Computed values

| compound | space group | case | method | remark | result | experiment |
|---|---|---|---|---|---|---|
| Ga2SeS | - | 2D form, two layers, parallel, S over Ga | HSE06@PBE | - | calculated Eg (direct) 2.555 eV | - |
| WSSe | - | 2D form, two layers, parallel, S over W | PBE+D3(BJ) | - | bilayer E_bind per unit area 0.553 J m⁻² | - |
| ZnMgSe2 | Pca2_1, orthorhombic | 2 + 2 superlattice | PBEsol | - | formation energy from the elements -0.93 eV atom⁻¹ | - |
| MgZnSi2S6 | P1 | 1 + 1 superlattice | PBEsol | - | mean atomic volume 21.3 Å3/atom | - |
| PtSSe | - | 2D form, two layers, turned 180°, Se over Se | PBE+D3(BJ) | - | cell parameter a 3.628 Å; average nearest-neighbour interatomic distance 2.443 Å; vertical distance between the top and bottom atoms 7.759 Å; centre-to-centre interlayer spacing 5.197 Å | - |
| Ag | Fm-3m | - | PBE | - | mean atomic volume 17.8 Å3/atom | volume = 16.87 Å³/atom (diffraction) |
| GaInAs2 | Pmc2_1, orthorhombic | - | r2SCAN | - | mean atomic volume 25.5 Å3/atom | - |
| TaVO4 | I-4m2, tetragonal | - | PBE | doubtful: it includes the strain energy of another functional's geometry | formation energy from the elements -2.64 eV atom⁻¹ | - |
| In2PAs | P-4m2, tetragonal | - | r2SCAN+rVV10 | - | directional harmonic mean hole mass ⟨1/mh*⟩⁻¹ 0.100 m0 | - |
| SnSiO4 | F-43m | - | PBEsol | - | calculated density 2.603 g/cm^3; average nearest-neighbour interatomic distance 1.664 Å; cell parameter a 8.132 Å; average distance from Sn to its 4 nearest neighbors 1.906 Å | - |
| Cr2S2Se | - | 2D form, two layers, turned 180°, S over Cr | LDA | - | average DOS within approximately ±0.2 eV of the Fermi level 0.759 states/eV per atom; spin polarization ratio near the Fermi energy 23.98 %; maximum local spin moment 1.915 Bohr magnetons | - |
| SrBaHfSnO6 | P4mm | 1 + 1 superlattice | MACE-MPA-0 (machine-learned potential) | - | compression modulus 146 GPa | - |
| HgPbTe2 | - | 2D form | LDA | - | ionization potential (IP) 5.46 eV | - |
| MgSnGe2N4 | Cm, monoclinic | - | PBEsol | - | me* 0.56 m0 | - |
| MoSSe | P-6m2, hexagonal | - | HSE06@PBE | - | calculated band gap Eg 1.20 eV | MoSSe (P3m1): optical gap = 1.68 eV (film, 1 layer, photoluminescence) |
| SnCuLa | P6_3/mmc, hexagonal | - | PBE+D3 | doubtful: the average over energy may be far from the value at the Fermi level itself, and can even change the other way | average DOS within approximately ±0.4 eV of the Fermi level 0.492 states/eV per atom | - |